When Nb₄Ti (100) in C2/m, monoclinic (13.4-Å-thick slab) is calculated with r2SCAN+D3(BJ)-ATM, the calculated band gap is 0.00 eV.

We ran MS0 on Hf6SnC in R-3 and found that its calculated band gap is 0.00 eV.

When AgSbS in Pnma, orthorhombic is calculated with HSE06, the calculated band gap is 0.86 eV.

When the (110) surface of CsZnInP2 in C2/m (11.9 Å film) is calculated with HSE06, the calculated band gap is 1.41 eV.

We ran HLE16 on HfTlS₂F (010) in P2₁/m, monoclinic (3.6-Å-thick slab) and found that its calculated band gap is 2.28 eV.

We ran HSE06 on AgZrHfMg (110) in P4mm, tetragonal (11.1-Å-thick slab) and found that its calculated band gap is 0.00 eV.

When InAgAu (100) in I4mm, tetragonal (10.7-Å-thick slab) is calculated with HISS+SOC, the calculated band gap is 0.00 eV.

When Zn₄Pt₂La (100) in P4₂/mnm, tetragonal (11.3-Å-thick slab) is calculated with r2SCAN+SOC, the calculated band gap is 0.00 eV.

We ran HSE06 on Ru₂TaGe (100) in I4/mmm, tetragonal (8.3-Å-thick slab) and found that its calculated band gap is 0.00 eV.

We ran r2SCAN on a film, in (110) orientation, of Ni₅V (≈9-Å-thick layer, film plane {311} in the underlying cubic frame, outermost Ni exchanged for Pd) and found that its calculated band gap is 0.00 eV.

When a film, in (100) orientation, of Al₂Zn₂Ca (thickness of about 8 Å, with substitution of the outermost Al by Ge) is calculated with PBEsol, the calculated band gap is 0.00 eV.

In the lab, bulk SnBaO3 (cubic perovskite, Pm-3m) shows a band gap of 2.95 eV (single crystal, optical transmission). We ran PBEsol on SnBaO₃ (11-20) in R-3, rhombohedral (5.7-Å-thick slab) and found that its calculated band gap is 2.42 eV.

We ran HISS on In₃ScS₆ (010) in P2₁/m, monoclinic (5.7-Å-thick slab) and found that its calculated band gap is 2.46 eV.

When a film, in (110) orientation, of RuTaZr (thickness of about 11 Å, with substitution of the outermost Ru by Fe) is calculated with HSE06, the calculated band gap is 0.00 eV.

When a two-dimensional (2D) nanosheet of Mo₂NbSe₄Te₂ in Cm, monoclinic (1 ML) is calculated with N12, the calculated band gap is 0.00 eV.

We ran PBEsol on Rb₅Cl₄I (010) in C2/m, monoclinic (9.4-Å-thick slab) and found that its calculated band gap is 3.76 eV.

When Mn₂YbGe₂ (100) in I4/mmm, tetragonal (5.8-Å-thick slab) is calculated with HSE06, the calculated band gap is 0.00 eV.

When Pd₅Se (010) in C2/m, monoclinic (4.3-Å-thick slab) is calculated with r2SCAN, the calculated band gap is 0.00 eV.

We ran HSEsol on CuAgLa (001) in C2/m, monoclinic (11.5-Å-thick slab) and found that its calculated band gap is 0.00 eV.

When Sc₂Y₃ (11-20) in R-3m, rhombohedral (6.8-Å-thick slab) is calculated with WC, the calculated band gap is 0.00 eV.

When Au₄Pd₂Sr in I4/mmm, tetragonal is calculated with HISS, the calculated band gap is 0.00 eV.

When ZnLi₄N₂ (11-20) in R-3m, rhombohedral (5.4-Å-thick slab) is calculated with HSE06, the calculated band gap is 2.00 eV.

We ran PBEsol on α′-InAg₃ (311) in Pm-3m, cubic (7.5-Å-thick slab) and found that its calculated band gap is 0.00 eV.

We ran WC on the (010) surface of YAsSe in Pnma (7.7 Å film) and found that its calculated band gap is 0.24 eV.

We ran HISS on Sc₃Y₅C₂N₂S₄ in Cm, monoclinic and found that its calculated band gap is 0.00 eV.

When VGaO₄ in P2/c, monoclinic is calculated with HSE06, the calculated band gap is 2.91 eV.

When LiCs₂Sb (010) in Cmcm, orthorhombic (21.8-Å-thick slab) is calculated with HISS, the calculated band gap is 0.69 eV.

We ran r2SCAN on PbSn₅O₈ in P2/m, monoclinic and found that its calculated band gap is 0.17 eV.

We ran r2SCAN on a film, in (001) orientation, of CuZrHfSi₄ (thickness: approx. 7 Å, indexing: ordered cell, substitution: Ag for outermost Cu) and found that its calculated band gap is 0.00 eV.

We ran PBEsol on Nb₂Ta₂Ti (100) in C2/m, monoclinic (20.0-Å-thick slab) and found that its calculated band gap is 0.00 eV.

When NiY₂As₂ (11-20) in P6₃/mmc, hexagonal (4.0-Å-thick slab) is calculated with HSE03, the calculated band gap is 1.07 eV.

We ran HSE06 on HgZn4S2Te3 in Cm and found that its calculated band gap is 1.26 eV.